First-principles data

La2Ir3NiP4 [P-4m2] by MS-PBEl (remark: doubtful: it includes the strain energy of another functional's geometry) => E_form -0.97 eV per atom
Ti3Sn [Pm-3m] by PBEsol => E_form -0.32 eV per atom
Ba2TaNbO6 [P4/mmm], superlattice with 1/1 periodicity by PBEsol => E_form -2.99 eV per atom
KAu2P [I-42d] by HSE06 (remark: doubtful) => E_form -0.41 eV per atom
Ni4SnBiSb2 [Pmm2], superlattice with 2/2 periodicity by r2SCAN => E_form -0.03 eV per atom
Ca2MoWO8 [I-4], superlattice with 1/1 periodicity by AM05 (remark: doubtful: it includes the strain energy of another functional's geometry) => E_form -2.55 eV per atom
VMnCr [Cmmm], superlattice with 1/1 periodicity by PBEsol => E_form -0.14 eV per atom
TiCl2Br2 [P2/c] by rev-vdW-DF2 => E_form -1.61 eV per atom
Li2Se2AsPS2 [Pm], superlattice with 2/2 periodicity by LDA => E_form -0.66 eV per atom
tetragonal BaO2 by RPA@r²SCAN => E_form -2.15 eV per atom [observed: formation enthalpy -151 kcal/mol, or -2.183 eV/atom]
Nb2Pd3Pt3 [Pmmn], 2 + 2 superlattice by HSE06 => E_form -0.70 eV per atom
UNi4Sn [F-43m] by PET-OMat-S (machine-learned potential) => E_form -0.24 eV per atom
Y5C [R-3m] by r2SCAN => E_form -0.20 eV per atom
NbAu4Ag [P4/mmm] by TPSS (remark: doubtful: it includes the strain energy of another functional's geometry) => E_form -0.09 eV per atom
MoNi [Pmma] by PBEsol => E_form -0.05 eV per atom
RuC [P-6m2] by PBEsol => E_form 0.54 eV per atom
Cs2SnGeCl2Br4 [Cm], superlattice with 2/2 periodicity by PBEsol+D3(BJ) (remark: doubtful: it includes the strain energy of another functional's geometry) => E_form -1.46 eV per atom
Fe2CoNi4W [P4/mmm], superlattice with 1/1 periodicity by LDA (remark: doubtful: it includes the strain energy of another functional's geometry) => E_form -0.05 eV per atom
ZrNbC [P3m1], superlattice with 1/1 periodicity by RPA@r²SCAN => E_form -0.59 eV per atom
WPt2Co [Ama2] by r2SCAN => E_form -0.12 eV per atom
TaVSi4 [P4/mmm], superlattice with 1/1 periodicity by RPA@r²SCAN => E_form -0.32 eV per atom
HfFeZn4 [F-43m] by r2SCAN => E_form -0.02 eV per atom
BiSbNb2O8 [Cm], superlattice with 1/1 periodicity by r2SCAN => E_form -2.31 eV per atom
Ba2Co3Rh3Pb4 [P6/mmm], superlattice with 1/1 periodicity by r2SCAN (remark: doubtful: it includes the strain energy of another functional's geometry) => E_form 0.04 eV per atom
VWB4 [Pmmm], 1 + 1 superlattice by HSE06 => E_form -0.43 eV per atom
Mg2ScN [R-3m] by RPA@r²SCAN => E_form -0.38 eV per atom
NiAl2 [Fm-3m] by MACE-MPA-0 (machine-learned potential) => E_form -0.46 eV per atom
Ta4VWMn2 [P4/mmm], superlattice with 2/2 periodicity by PBEsol => E_form -0.14 eV per atom
Rb2InGaAs2H2 [P3m1], 2 + 2 superlattice by MS0 (remark: doubtful: it includes the strain energy of another functional's geometry) => E_form -0.41 eV per atom
CoIn2 [P4/mmm] by LDA (remark: doubtful: it includes the strain energy of another functional's geometry) => E_form -0.06 eV per atom
PtCu3 [Pm-3m] by AM05 (remark: doubtful: it includes the strain energy of another functional's geometry) => E_form -0.13 eV per atom [observed: formation enthalpy -43.19 kJ/mol (powder, direct synthesis calorimetry)]
O1-NiO2 [P-3m1] by rVV10 => E_form -0.87 eV per atom